Simulation summary

## TiNiSi (P63mc)
PBEsol results
formation energy from the elements: -0.9 eV/atom

## BaNb2O6 (C2/m)
r²SCAN results
atomic volume: 16 Å³/atom
measured: BaNb2O6 (P21/c): volume = 13.86 Å³/atom (diffraction)

## B3Al2As4Sb (R3m)
HSE03 results
average electron effective mass: 0.23 m_0

## La3In2 intermetallic (Immm), -1.2% biaxial strain in the (010) plane
HSE06 results
calculated E_g: 0.0 eV